Calculated properties

## Zr2PbBaO6 (#25)
DFT-PBEsol results
enthalpy of formation: -3.0 eV atom⁻¹

## B2 RuTi (#221), under 2.5 GPa pressure
DFT-PBE results
density of states N(E) averaged over approximately EF ± 0.2 eV: 0.257 states/eV per atom
average band velocity magnitude at EF: 7.383 10⁵ m/s

## ordered In0.75Al0.25N (#6), +1.5% (100) biaxial strain
DFT-r2SCAN results
electron effective mass m*: 0.10 m_e

## ordered In0.5Ga0.5Sb (#156)
DFT-PBE results
bulk modulus B: 39 GPa

## WTaN2 (#44), +2.25% [100]/[001] shear strain
DFT-PBE results
density of states N(E) averaged over approximately EF ± 0.2 eV: 0.355 states/eV per atom
average band velocity magnitude at EF: 5.360 10⁵ m/s
E_strained − E_unstrained: 3.852 meV per atom
τ: 5.088 GPa

## Al2NiTa (#119)
optB86b-vdW results
density of states N(E) averaged over approximately EF ± 0.2 eV: 0.777 states/eV per atom
average band velocity magnitude at EF: 3.227 10⁵ m/s

## ordered Ta0.5Nb0.5Ru (#139), under 10 GPa pressure
DFT-PBE results
volumetric strain: -3.697 %

## TaHfC2 (#115)
vdW-DF results
ΘD (elastic): 345.2 K

## Mn4MgO8 (#166)
DFT-PBEsol results
density of states N(E) averaged over approximately EF ± 0.4 eV: 0.378 states/eV per atom
spin polarization around the Fermi energy: -93.63 %
largest local spin magnetic moment μ_spin: 2.431 μB

## α-cristobalite GeO2 (#92)
MACE-MPA-0 (machine-learned potential) results
enthalpy of formation: -1.8 eV atom⁻¹
experimental value: GeO2 (phase not stated): formation enthalpy = -580 kJ/mol, or -2.004 eV/atom (298 K)

## AlCu2LaO4 (#12)
SevenNet-l3i5+D3(BJ) (machine-learned potential) results
remark: without LO-TO splitting
top zone-centre optical mode: 706 1/cm

## AlGa2N3 (#44)
HSE06@PBE results
calculated direct gap Eg,dir: 3.808 eV
experimental value: AlGa2N3 (alloy, P63mc): band gap = 4.09 eV (film, photoluminescence peak)

## ilmenite-type MnGeO3 (R-3)
DFT-HSE06 results
net spin moment: 0.0 μ_B/atom

## Y2Pt2AsSb (R3m)
MACE-MPA-0 (machine-learned potential) results
volume: 23 A^3/atom

## Rb2Au2I3Cl3 (Fmm2)
BLYP+D3 results
enthalpy of formation: -1.2 eV atom⁻¹

## Sn8AuPd (#21)
WC results
remark: doubtful: it includes the strain energy of another functional's geometry
enthalpy of formation: -0.2 eV atom⁻¹

## Li7SbO6 (#146)
RPBE results
volume: 10 A^3/atom
experimental value: volume = 9.05 Å³/atom (diffraction)

## GaInO3 (#155)
PBE+D3(BJ) results
electron effective mass m*: 0.16 m_e

## Au7Pd (#65), -3% strain applied along the [100] axis
EAM (force field) results
E_strained − E_unstrained: 5.096 meV per atom
uniaxial tensile stress (negative in compression): -3.502 GPa

## TaCu3Se2S2 (#35), +1% (001) biaxial strain
DFT-PBE results
volume: 23 A^3/atom

## NaLiNb2O6 (R3), +1.5% biaxial strain in the (11-20) plane
DFT-PBEsol results
c lattice constant: 15.04 Å
density: 4.264 g/cc
nearest-neighbor distance averaged over all atoms: 1.961 Å
shortest Li–neighbor distance in the first coordination shell: 2.173 Å
longest Li–neighbour distance in the first coordination sphere: 2.352 Å
perpendicular strain ε⊥ along the (11-20) normal: -0.950 %

## LaSiGeTaO8 (#119), -0.75% (100) biaxial strain
PET-OMAD-S (machine-learned potential) results
E_strained − E_unstrained: 1.878 meV per atom
mean biaxial stress (tension positive): -3.373 GPa

## BaSnO2, sheet
DFT-PBEsol results
nearest-neighbor distance averaged over all atoms: 2.232 Å
vertical distance between the top and bottom atoms: 2.470 Å
a: 4.387 Å

## θ-Ga2Cu, +1.5% (001) biaxial strain
DFT-r2SCAN results
density of states N(E) averaged over approximately EF ± 0.2 eV: 0.260 states/eV per atom
average band velocity magnitude at EF: 10.89 10⁵ m/s
mean biaxial stress (tension positive): 1.730 GPa

## Bi2SeTe2 (#160)
PET-OMat-S (machine-learned potential) results
remark: doubtful: it includes the strain energy of another functional's geometry
structural energy difference relative to the Cm form: -75.11 meV per atom

## cubic TiBaO3, +3.6% [110]/[001] shear strain
PW91 results
electron effective mass m*: 0.58 m_e
experimental value: unstrained TiBaO3 (P4mm): electron mass = 6.5 m_e

## Sb3N5 (#63), -1.2% strain applied along the [001] axis
PET-OMat-S (machine-learned potential) results
E_strained − E_unstrained: 1.583 meV per atom
uniaxial tensile stress (negative in compression): -3.030 GPa

## SnPtCdLi (#216)
WC+SOC results
calculated energy band gap: 0.0 eV

## Ni15Al4 (P4/mmm)
DFT-PBEsol results
enthalpy of formation: -0.3 eV atom⁻¹

## ordered CrI0.5Br2.5, nanosheet
HSEsol results
remark: doubtful
EA: 4.5 eV

## frankdicksonite (BaF2)
PET-OMat-S (machine-learned potential) results
volume: 21 A^3/atom
experimental value: volume = 19.86 Å³/atom (diffraction)

## WSnO5 (#107)
MACE-MPA-0 (machine-learned potential) results
volume: 19 A^3/atom